| Compound | Space group | Case | observed | Theory | Remark | Result |
|---|---|---|---|---|---|---|
| MgGeN2 | R3m | - | - | GGA-PBEsol | - | volume 12.0 Å^3/atom |
| Ti3SSe5 | - | nanosheet | - | GGA-PBE | - | electron affinity 5.62 eV |
| alpha-GeS | - | +1% uniaxial strain along [001] | unstrained GeS (Pnma): smallest direct gap = 1.6 eV (single crystal, room-temperature absorption) | HSE06@PBE | - | theoretical lowest direct bandgap 1.786 eV |
| HfTi3O8 | P2 | - | - | GFN1-xTB (tight binding) | doubtful | m_e* 4.30 m_0 |